First-principles data

crystal  space group  system  theory  remark  result  measured
chalcopyrite copper gallium sulfide  -  Se replacing S (Se$_{S}$), 1 in 16  HSE06  -  calculated width of the largest electronic gap close to E$_F$ 2.127 eV; calculated occupied-unoccupied gap 2.127 eV  undoped CuGaS2 (chalcopyrite, I-42d): band gap 2.5 eV (298 K, direct)
SrLaAgSTe2  Cmcm  (010) surface, 21.6 Å film  r2SCAN+D3(BJ)-ATM  -  specific surface energy 0.66 J/m^2  -
LiTaO3  P-1  -  HSE06  -  lattice parameter a 5.091 Å; lattice constant b 5.202 Å; lattice parameter c 5.308 Å  -
Al1 Mn2 Si1 (110) surface  P4/mmm, tetragonal  6.1 Å film  HSE06  -  density of states N(E) averaged over approximately E$_F$ ± 0.2 eV 0.269 states/eV per atom; degree of spin polarisation around E$_F$ -28.44 %; maximum local spin moment 3.782 Bohr magnetons  -
Ga2 Ni5 Sb1  I4/mmm, tetragonal  -  rev-vdW-DF2  -  calculated energy band gap 0.00 eV  -
Mg2AgGaSe4  I-42m  (100) surface, 11.9 Å film  HSE06  -  E$_{vac}$ − E$_{CBM}$ 4.59 eV  -
Se1 Te1 Zn2  R3m, rhombohedral  neutral Zn-on-Te antisite (Zn$_{Te}$), 28-atom cell, from the pure elements  HSE06  -  E$_{form}$ 3.79 eV  -
Ga2 In1 P2 Sb1 (010) surface  Cm, monoclinic  8.2 Å film  vdW-DF  -  IP 5.04 eV  -
Au3 Cu1  Pm-3m, cubic  Ge replacing Cu (Ge$_{Cu}$), 1 in 8  r2SCAN+SOC  -  density of states N(E) averaged over approximately E$_F$ ± 0.4 eV 0.319 states/eV per atom  -
SiC  P3m1  Ni substituting for Si (site 5 of 5), 1 in 35  PBEsol  -  energy of substitution 4.42 eV  -
Al1 As3 Ga1 In1 (11-20) surface  P3m1, trigonal  10.3 Å film  PET-MAD-S 1.6 (machine-learned potential)  -  specific surface energy 0.64 J/m^2  -
Ga6 Pd1 Ru5 (001) surface  Immm, orthorhombic  19.1 Å film  r²SCAN  -  mean NN distance 2.565 Å; slab thickness between the outermost nuclei 17.22 Å; minimum nearest-neighbour distance 2.519 Å  -
FrK2H3  P-3m1  (11-20) surface, 8.3 Å film  MS1  -  E$_{vac}$ − E$_{CBM}$ 0.70 eV  -
Ba2BiTaO6  R-3  Pt substituting for Bi, 1 in 4  LC-ωPBE  doubtful  calculated width of the largest electronic gap close to E$_F$ 2.197 eV  Ba2BiTaO6 (R-3): band gap 3.2 eV (film, 40 nm, optical absorption)
Hf3SnN2  P63/mmc  neutral Hf vacancy (6-fold site), 36-atom cell  PBEsol  -  density of states N(E) averaged over approximately E$_F$ ± 0.4 eV 0.312 states/eV per atom  -
Al3 As3 Ga1 P1  Amm2, orthorhombic  Pb replacing Al (Pb$_{Al}$) (next to 4 As), 1 in 18  r²SCAN  -  calculated width of the largest electronic gap close to E$_F$ 1.391 eV; calculated occupied-unoccupied gap 0.000 eV  -
Cs2 F6 Mo1  P-3m1, trigonal  -  r2SCAN+D3(BJ)  -  maximum local spin moment 1.270 Bohr magnetons  -
Co5Ag3  Imm2  (100) surface, 6.6 Å film  PBEsol  -  magnetic moment 1.13 μB/atom  -
Ca4 Ir1 Zn1 (001) surface  C2/c, monoclinic  11.0 Å film  r²SCAN  doubtful: it includes the strain energy of another functional's geometry  specific surface energy 0.79 J/m^2  -
FeAl6  Cmcm  -  PBEsol  -  density of states N(E) averaged over approximately E$_F$ ± 0.4 eV 0.329 states/eV per atom  -
Ni1 Rh3 (110) surface  Pmmm, orthorhombic  6.5 Å film  PBEsol  -  mean NN distance 2.565 Å; slab thickness between the outermost nuclei 4.220 Å; minimum nearest-neighbour distance 2.536 Å  -
Ag1 As3 Sn2  Cc, monoclinic  C replacing As (C$_{As}$) (site 1 of 3), 1 in 18  HSE06  -  calculated occupied-unoccupied gap 0.000 eV  -
Cd1 Mg1 Se1 Te1  Cc, monoclinic  neutral Xe interstitial (Xe$_{i}$), 32-atom cell  MS-B86bl  -  calculated width of the largest electronic gap close to E$_F$ 1.343 eV; calculated occupied-unoccupied gap 1.343 eV  -
La3 Ni1 Pt2 Sn3  -  slab cut parallel to the (10-10) plane, about 13 Å thick (on the ordered crystal's own axes), with Y for the outermost La  r²SCAN  -  E$_{vac}$ − E$_F$ 3.37 eV  -